Computed values

PBEsol gives SiC [P63mc] (-0.5% biaxial strain in the (0001) plane) a mean electron effective mass of 0.41 m_e. Experimentally, unstrained SiC (alpha, wurtzite, P63mc) has an electron mass of 0.6 m_e (300 K).
PW91 gives TaWC2 [#123] a density of states within about 0.2 eV of the Fermi level of 0.407 states/eV per atom and a mean Fermi velocity of 8.244 10⁵ m/s.
PBEsol predicts that platinum silicide [#225] has a volume of 16 Å³/atom. In the lab, PtSi (Pnma) shows a volume of 14.79 Å³/atom (diffraction).
PBEsol gives InGa3P2Sb2 [R3m] (on the lattice of InAl3P2Sb2) a computed band gap of 0.0 eV.
GW (G0W0 from PBE) predicts that rutile titanium dioxide has a computed band gap of 3.1 eV. In experiments on it, the band gap is 3.05 eV (rutile, 298 K).
LDA gives IrCoAl2 [#225] a density of states within about 0.2 eV of the Fermi level of 0.423 states/eV per atom and a mean Fermi velocity of 3.433 10⁵ m/s.
PBE gives As2Sb2SeSTe4 [#44] a volume of 28 Å³/atom.
PBEsol predicts that Zr3Si3N8 [R3] (-2.4% biaxial strain in the (0001) plane) has a volume of 11 Å³/atom.
RPBE gives CsCl-type CaTl [Pm-3m] a density of states within about 0.2 eV of the Fermi level of 0.536 states/eV per atom and a mean Fermi velocity of 8.958 10⁵ m/s.
PW91 predicts that RuNiGeSi [P21] (+1% uniaxial strain along [010]) has an energy relative to the unstrained cell of 0.567 meV/atom and a uniaxial stress, positive in tension of 1.414 GPa.
PBE gives scandium phosphide [#194] a density of states within about 0.2 eV of the Fermi level of 0.149 states/eV per atom.
r²SCAN predicts that Bi5Sb3 [#160] (pressure: 1.5 GPa) has a lattice constant a of 8.890 Å, a lattice constant c of 11.71 Å, a density of 8.762 g/cm³, a mean distance to the nearest neighbour of 2.995 Å, a shortest distance from Sb to its first shell of neighbours of 2.987 Å and a longest distance from Sb to its first shell of neighbours of 2.993 Å.
LDA predicts that MoPtSe4 [#187] (pressure: 1.5 GPa) has a density of states within about 0.2 eV of the Fermi level of 0.542 states/eV per atom.
HSE06@PBE predicts that Ga4Al4As7Sb [#6] (-3% strain applied along the [001] axis) has a computed band gap of 1.2 eV.
PBEsol gives CuAl2-type chromium diantimonide (FM ordering) a net magnetic moment of 0.6 μB/atom. Experimentally, CrSb2 (I4/mcm) has a saturation moment per atom of 0.4 μB (saturation moment).
CHGNet 0.3.0 (machine-learned potential) predicts that CoNiSi4 [#123] (+3% (001) biaxial strain) has a volume of 13 Å³/atom.